1. LiFeHfZrO₆ (R3): HSE06 computed energy gap 3.9 eV
2. Mg₂Co₂Si₃ (C2/m): r2SCAN computed energy gap 0.0 eV
3. SrO₆Br₂ (C2/c), using the BaO₆Br₂ cell parameters: r2SCAN computed energy gap 4.8 eV
4. tin disulfide (SnS₂) (R3̄m): LDA computed energy gap 0.8 eV [measured: SnS2 (P-3m1): band gap = 2.34 eV (indirect absorption edge at 5-300 K)]
5. TiNbNi₂Zn₂ (P3̄m1), -1.5% (0001) biaxial strain: WC computed energy gap 0.0 eV
6. AgHgSI (Pmma): DSH computed energy gap 2.7 eV
7. Ca₂PtRhSi₂ (P2₁/m), +1.5% (001) biaxial strain: r2SCAN-L computed energy gap 0.0 eV
8. C₄H₄N₂O₃ (P1̄), at 3 GPa: HSE06+D3 computed energy gap 3.6 eV
9. BaMgAg₂As₂O₈ (P3̄): HSE06 computed energy gap 3.6 eV
10. carbon disulfide (CS₂) (Pa3̄), +0.8% (001) biaxial strain: r2SCAN+D3(BJ) computed energy gap 3.4 eV
11. C₆H₃I₃ (C2/c): M06-2X computed energy gap 5.8 eV
12. RbLiZrF₆ (P312): HSE06 computed energy gap 9.4 eV
13. TiNb₅NiPt (Pmm2), -0.75% (100) biaxial strain: HISS+SOC computed energy gap 0.0 eV
14. Ba3ZnSe4 (R-3c), +0.8% uniaxial strain along [0001]: r2SCAN computed energy gap 2.2 eV
15. C₁₄H₈N₂Se₃ (Pca2₁): r2SCAN+D3(BJ) (remark: doubtful: the cell isn't fully relaxed) computed energy gap 1.3 eV
16. Gd₃SbO₃ (C2/m), at 5 GPa: HSE06 (remark: not the ground state) computed energy gap 0.9 eV
17. Ba₄Al₆O₁₂Se (I4̄3m): HSE06 computed energy gap 4.0 eV
18. Cs₆TeSO₈F₂ (F4̄3m), -1.5% (111) biaxial strain: HSE06 computed energy gap 4.2 eV
19. Nb₄Ga₄BiSb₃ (I4mm): PBEsol computed energy gap 0.0 eV
20. InPS₃ (Immm): HSE06 computed energy gap 2.5 eV
21. Nb2AuAl (I4/mmm): rSCAN computed energy gap 0.0 eV
22. Bi₃InS₆ (R3̄m), R3̄m-type order, 17% pairs of dissimilar atoms: HSE06+D3(BJ) computed energy gap 1.4 eV
23. AgAuSrO₂ (C2/c): PBE0 computed energy gap 3.3 eV
24. ZrNb₃Se₈ (R3̄m), -2.4% (0001) biaxial strain: GFN1-xTB (tight binding) (remark: doubtful: it relaxed to a cell whose proportions differ from the given one's by over 8%) computed energy gap 0.0 eV